Simulation summary

Measurements on SrGeO3 (Pm-3m) find a smallest direct gap of 3.5 eV (cubic perovskite). Within G0W0@r²SCAN, cubic perovskite SrGeO$_{3}$ (start: r²SCAN) is found to have a smallest direct energy gap from single-shot GW with r²SCAN orbitals and eigenvalues of 3.31 eV and an energy of the minimum direct gap above E$_{g}$ in r²SCAN-based G₀W₀ of 0.74 eV. Within r²SCAN, MgZr$_{2}$N$_{3}$ [P$\bar{3}$m1] is found to have a density ρ of 5.92 g/cm3, a signed distance to the hull of all other phases (positive above) of 39 meV atom⁻¹, a cohesive energy of 6.28 eV per atom and a density of states at the Fermi level of 0.18 per eV per atom. Ag2ZnPtO4 [P-31m] was studied in HSE06, where its computed E$_{g}$ (direct) equals 1.42 eV, its computed E$_{g}$^SOC equals 1.02 eV, its density ρ equals 8.61 g/cm3 and its signed distance to the hull of all other phases (positive above) equals 39 meV atom⁻¹. InSbSeS$_{2}$ [Pnma] was studied in HSE06, where its computed E$_{g}$ (direct) equals 1.91 eV. Within r²SCAN+U, Pb$_{2}$LaMo$_{3}$O$_{12}$ [P$\bar{1}$] is found to have a mean atomic volume of 14.7 Å3/atom. Within r²SCAN, CuZnS2 [R3m] is found to have a mean atomic volume of 18.2 Å3/atom. Within r²SCAN, RuBeSi [I4mm] (temperature: 300) (remark: without scattering by electrons) is found to have a max. principal κ$_{L}$ (300 K, BTE, r2SCAN) of 27.29 W m-1 K-1, a Tr(κ$_{L}$)/3 of the isotopically pure material at room temperature (BTE, r2SCAN functional) of 28.85 W m-1 K-1, a phononic thermal conductivity κ$_{ph}$ parallel to the crystallographic a axis at room temperature from the BTE at the r2SCAN level of 27.29 W m-1 K-1, a lattice contribution to the thermal conductivity along b at room temperature (Boltzmann transport, r2SCAN meta-GGA) of 27.29 W m-1 K-1 and a κ$_{L}$ along c at room temperature (r2SCAN-BTE) of 24.42 W m-1 K-1. The (210) surface plane of ThOsSb$_{3}$ [Pbcm] was studied in r²SCAN, where its surface energy equals 0.99 J m⁻². Tb$_{2}$Au$_{2}$Sn [P4/mbm] was studied in r²SCAN, where its G-modulus equals 37 GPa and its E-modulus equals 99 GPa. Within strained cells' stresses (r²SCAN+rVV10), CdInAsS [R3m] is found to have a longitudinal elastic modulus (AMSET input) of 91 GPa. Within DD-r²SCANH with spin-orbit coupling, Ag$_{2}$CdO$_{4}$ [I4$_{1}$/amd] is found to have a computed band gap of 1.99 eV. HfTi2TaN4 [P4/mmm] was studied in r²SCAN, where its density ρ equals 10.23 g/cm3, its signed distance to the hull of all other phases (positive above) equals 103 meV atom⁻¹, its cohesive energy equals 7.04 eV per atom and its density of states at the Fermi level equals 0.41 per eV per atom. Within r²SCAN, Sc2Si4O11 [C2221] (remark: without LO-TO splitting) is found to have a top zone-centre optical mode of 1199 1/cm. Within r²SCAN, In$_{3}$SbO$_{6}$ [R$\bar{3}$] is found to have a G-modulus of 48 GPa and an E-modulus of 131 GPa. Within Boltzmann equation in PET-MAD, on a structure that the potential relaxed and DFT didn't, TiSn$_{3}$O$_{8}$ [Cmmm] (temperature: 300) is found to have a mean lattice thermal conductivity κ$_{L}$ at room temperature (BTE, machine learning potential) of 22.72 W m-1 K-1, a largest principal value of the lattice thermal conductivity tensor at room temperature (machine learning interatomic potential, phonon BTE) of 29.55 W m-1 K-1, a phonon thermal conductivity κ$_{ph}$ in the direction where it is lowest, from the Boltzmann equation with an ML potential at room temperature of 18.32 W m-1 K-1, a κ$_{L}$ anisotropy (max/min) at room temperature from the phonon BTE with an ML potential of 1.61, a mean phonon thermal conductivity κ$_{ph}$ at room temperature for isotopically pure material (Boltzmann transport, machine-learned force field) of 23.40 W m-1 K-1 and a MLIP-BTE average phonon linewidth normalized by frequency at room temperature of 1.30 %. Ba$_{4}$PbBi$_{5}$ [C2/m] was studied in LDA, where its spin-fluctuation contribution μ$_{s}$ to the electron-electron repulsion equals 0.08. Within r²SCAN+rVV10, Rb4Ge2Sb2OS7I2 [P1] is found to have a density ρ of 3.71 g/cm3, a signed distance to the hull of all other phases (positive above) of 46 meV atom⁻¹ and a cohesive energy of 3.47 eV per atom. Within Boltzmann equation in r²SCAN+rVV10, CuCdAuSiTe$_{4}$ [Pc] is found to have a relative coherence contribution to the lattice thermal conductivity at room temperature (BTE, r2SCAN) of 26.40 %, an anisotropy factor κ$_{lat}$(max)/κ$_{lat}$(min) at room temperature from the BTE with the r2SCAN meta-GGA of 1.62, a lowest principal lattice thermal conductivity at room temperature from the phonon Boltzmann equation with r2SCAN force constants of 0.33 W m-1 K-1, a mean fractional phonon linewidth at room temperature from r²SCAN Boltzmann transport calculations of 6.08 % and an average lattice thermal conductivity at room temperature from the Boltzmann transport equation with r2SCAN of 0.42 W m-1 K-1. PbSiAsO$_{6}$ [P312] was studied in r²SCAN+rVV10, where its magnetic moment per atom equals 0.00 Bohr magnetons per atom. Within r²SCAN, DyTa7O19 [P-6c2] (remark: 4f moments left out) is found to have a magnetic moment per atom of 0.00 Bohr magnetons per atom. Within r²SCAN, the (010) surface plane of LiMg$_{5}$Sn$_{5}$VN$_{12}$ [Pc] is found to have a surface energy of 1.64 J m⁻². TiSnB$_{2}$Se$_{6}$ [R$\bar{3}$] was studied in optB88-vdW, where its magnetic moment per atom equals 0.00 Bohr magnetons per atom. Within r²SCAN, CaBeO2 [P3121] is found to have a computed band gap of 5.87 eV. Within r²SCAN, Nb$_{12}$GaGe$_{3}$ [Fm$\bar{3}$] is found to have a mean atomic volume of 17.1 Å3/atom. In the lab, ZnSe (F-43m) shows a shear modulus of 29.1 GPa and a Young's modulus of 69 GPa. Within r²SCAN, ZnSe [P4$_{2}$/mnm] is found to have a G-modulus of 10.8 GPa and an E-modulus of 30.5 GPa. Within r²SCAN, LuSc$_{3}$Se$_{4}$ [Pm$\bar{3}$m] is found to have a ΔE$_{f}$ of -1.79 eV per atom. Within r²SCAN+D4, PtAu$_{3}$H$_{2}$ [Cmcm] is found to have a ΔE$_{f}$ of 0.01 eV per atom. Within strained cells' levels (r²SCAN, without spin-orbit coupling), AgCuMgGeTe4 [I-4] (temperature: 900, bands: hse06, carriers: electrons, doping: 19) is found to have a deformation potential Ξ of the conduction band of 3.0 eV. Cs$_{5}$RbIn$_{2}$Bi$_{2}$As$_{2}$ [C2/m] was studied in r²SCAN+rVV10, where its density ρ equals 4.59 g/cm3, its signed distance to the hull of all other phases (positive above) equals 90 meV atom⁻¹ and its cohesive energy equals 2.28 eV per atom. Li$_{2}$O$_{2}$ [R3m] was studied in r²SCAN, where its magnetic moment per atom equals 0.00 Bohr magnetons per atom. Zn12GaAl3Sb8Te10 [P21212] was studied in r²SCAN+rVV10, where its magnetic moment per atom equals 0.00 Bohr magnetons per atom. HfMnFe$_{2}$Co$_{4}$ [I4/mmm] was studied in r²SCAN, where its magnetic moment per atom equals 1.86 Bohr magnetons per atom.